{"formula": "La4S2SbSi", "sg": "Imma, No. 74", "xc": "DFT-PBEsol", "mean atomic volume [Å^3/atom]": 27.8}
{"formula": "FeInRuTa", "sg": "F-43m, No. 216", "xc": "DFT-r2SCAN", "mean atomic volume [Å^3/atom]": 15.0}
{"formula": "rhombohedral lanthanum aluminate", "sg": "R-3c, No. 167", "xc": "CHGNet 0.3.0 (machine-learned potential)", "mean atomic volume [Å^3/atom]": 11.1, "experimental value": "volume = 11.05 Å³/atom (diffraction)"}
{"formula": "Co5Ge3", "sg": "Cmmm", "xc": "SevenNet-l3i5 (machine-learned potential)", "mean atomic volume [Å^3/atom]": 11.7}